- Co8Nb2TaW (R3m), AFM, alternating (11-20) planes: GGA-PBE density of electronic states g(E) within roughly 0.4 eV on either side of the Fermi level 1.582 states/eV per atom, maximum site-projected spin moment 0.000 μB, energy difference ΔE relative to the calculation started from ferromagnetic (FM) order 1.58 meV per Co atom
- Ba2O6SnTi (P4/mmm): r²SCAN theoretical Eg 2.24 eV
- CaCdLi4Si2 (R-3m): r2SCAN+rVV10 theoretical Eg 0.00 eV
- GaN (P63/mmc): PBE+D2 V/N 15.0 Å³ per atom [expt.: GaN (P63mc): volume = 11.52 Å³/atom (diffraction)]
- TiCl4 (titanic chloride) (P2/c): PET-OMat-S+D3(BJ) (machine-learned potential) V/N 24.9 Å³ per atom [expt.: TiCl4 (P21/c): volume = 29.62 Å³/atom (150 K, diffraction)]
- O5TiW (I4mm): GGA-PBE (remark: doubtful) mh* (harmonic average over directions) 1.417 m0
- Be3CdS3Se (P3m1): GGA-PBEsol bulk modulus B0 78 GPa
- ordered Zr0.5Ti0.5Ni (Pm): PET-OMat-S (machine-learned potential) (remark: doubtful) lowest ω_opt(Γ) (< 0 if imaginary) 131.8 cm-1
- HfNbS4, 2D sheet: GGA-PBE workfunction 5.41 eV
- MgSnN2 (magnesium tin nitride) (R3m), same cell size and shape as MgGeN2: DFT-LDA theoretical Eg 0.61 eV [expt.: unstrained MgSnN2 (alloy, Fm-3m): band gap = 2.3 eV]
- ordered Mg0.25Zn0.75S (Pm), [010] axis strained uniaxially by +1.2%: HSE06@PBE theoretical Eg 3.55 eV [expt.: Mg0.25Zn0.75S (alloy, P63mc): band gap = 3.95 eV (film, 300 K, optical transmission)]
- Cu5Zn (P-3m1), -1.2% equibiaxial strain in (11-20): GGA-PBEsol V/N 11.6 Å³ per atom